rhombohedral B4 Ga1 N3 P2 in R3m, #160, ε_biax = +3% in the (0001) plane
functional: PET-OMAD-S (machine-learned potential)
V/N: 10 Å^3/atom

Ge5SSeTe3 in Cm, +3% uniaxial strain along [010]
functional: DFT-LDA
V/N: 24 Å^3/atom

orthorhombic tridymite (silica) in C2221, #20, -4.5% uniaxial deformation along [010]
functional: GGA-PBE
V/N: 15 Å^3/atom
measured: unstrained SiO2 (C2221): volume 15.08 Å³/atom (diffraction)

trigonal Ir3 Ni2 Ru1 in P3m1, #156
functional: r²SCAN
V/N: 13 Å^3/atom

4H-SiC in P63mc, at 6 GPa
functional: GGA-PBE
V/N: 10 Å^3/atom
measured: SiC (R3m) at ambient pressure: volume 10.36 Å³/atom (diffraction)

Cd2MgS3 in P3m1
functional: GGA-PBEsol
V/N: 24 Å^3/atom

trigonal Ge1 Se1 Sn2 Te2 in P3m1, #156
functional: MACE-MPA-0 (machine-learned potential)
V/N: 30 Å^3/atom

cubic Li1 Mg2 Pd1 in Fm-3m, #225
functional: GGA-PBE
V/N: 17 Å^3/atom